First-principles data

When AgSnSe₂(112̄0) surface [R3̄m] is calculated with RPBE, the E_surf is 0.16 J/m2. When ScInTe3 [Cmc21] is calculated with HSE06 hybrid DFT, the theoretical energy gap is 1.30 eV. We ran the study of adsorption in HSE06 (starting from r2SCAN's structures) on RbZn₄As₃(102) surface [P4/mmm] (remark: at this coverage) and found that its DFT-HSE06 adsorption energy of atomic hydrogen is 0.933 eV. When interstitial aluminum (Alᵢ) in Zr₃Zn₃N [Fd3̄m] is calculated with r2SCAN meta-GGA (remark: with one Zn atom pushed out of its site, with the framework broken), the binding energy of an extra aluminum atom to the host lattice is -2.01 eV. We ran r2SCANh on YbO [Fm-3m] (no spin) and found that its E_f is -3.15 eV atom⁻¹. When K₂Cd₃GeP₄ [Cm] is calculated with r2SCAN meta-GGA, the net magnetization is 0.00 Bohr magnetons per atom. We ran r2SCAN meta-GGA on the (100) surface of Y2(CN2)3 [C2/m] and found that its E_surf is 0.47 J/m2. When RuGa₃₁Sb₈As₂₄ [Cm] is calculated with r2SCAN+rVV10, the cell volume per atom is 23.9 A^3/atom. When BaAl₅ [P6/mmm] is calculated with r2SCAN meta-GGA, the net magnetization is 0.00 Bohr magnetons per atom. We ran a hybrid's calculation of manganese's light (HSE06 ΔSCF on r2SCAN+U's structure, scaled to measurement) on cubic perovskite CsCaF₃ and found that its Mn²⁺ photoluminescence (PL) energy is 2.315 eV. When MnIrO₄ [I4₁md] is calculated with r2SCANh, the E_f is -1.40 eV atom⁻¹. When SnGe₂O₆ [C2] is calculated with r2SCAN meta-GGA, the cell volume per atom is 14.7 A^3/atom.